Computed values

V3NbN4 [Pmm2], on the lattice of Ta3NbN4 by GAM -> N(E) within ~0.2 eV of E_F 0.155 states/eV per atom
TaCuNi [P63/mmc] by HISS -> cell volume per atom 13.3 Å^3/atom
Ga6P3SbAs2 [Cm] by MACE-MPA-0 (machine-learned potential) -> cell volume per atom 23.2 Å^3/atom
Ba2PbSrO4 [P4/mmm] by WC -> Voigt–Reuss–Hill shear modulus 43.19 GPa, aggregate Young's modulus Y (VRH) 111.2 GPa, maximum phonon frequency at Γ (simulation cell) 285.4 cm^-1, Voigt-Reuss-Hill Poisson ratio ν_VRH 0.287, v_L (polycrystal) 4.582 km/s, polycrystalline transverse sound velocity 2.503 km/s
Hf2ZrN [Cmmm], -1.2% uniaxial strain along [010] by optB88-vdW -> N(E) within ~0.2 eV of E_F 0.448 states/eV per atom, average v_F 3.967 10⁵ m/s
In2GaN3 [P-3m1] by PBEsol -> minimum optical phonon frequency ω_min at the Γ point (imaginary modes negative) 105.5 cm^-1, lattice thermal conductivity at 300 K, averaged over x, y and z 3.725 W m-1 K-1, lattice contribution to the thermal conductivity normal to the c axis at 300 K 3.637 W m-1 K-1, c-axis κ_lat at 300 K 3.900 W m-1 K-1, average κ_L at 300 K (isotopically pure) 3.728 W m-1 K-1
CdBe2S2Se [Imm2], -0.8% uniaxial strain along [100] by r2SCAN -> calculated direct band gap 2.058 eV
MgHgZn2Se4 [P-4m2] by HISS -> calculated E_g 2.11 eV
27R-SiC, -0.8% biaxial strain in the (0001) plane by HSE06 -> calculated direct band gap 4.210 eV [experiment: unstrained SiC (3C, F-43m): smallest direct gap = 6.0 eV (298 K)]
Hg4ZnSTe4 [Cm] by PBEsol -> maximum phonon frequency at Γ (simulation cell) 284.1 cm^-1
In4SiGe3O14 [R-3m] by r2SCAN -> calculated E_g 2.11 eV
SiP [R-3m], -2% biaxial strain in the (0001) plane by r2SCAN+D3(BJ) -> calculated E_g 0.69 eV [experiment: unstrained SiP (Cmc21): band gap = 1.71 eV]